DFT results

r²SCAN run on Mg2Co5B4 in Pbam finished: E_f = -0.2 eV per atom
r²SCAN run on LiZnN in F-43m finished: E_f = -0.4 eV per atom; vs experiment: formation enthalpy -137 kJ/mol (powder, high-temperature oxide melt drop solution calorimetry)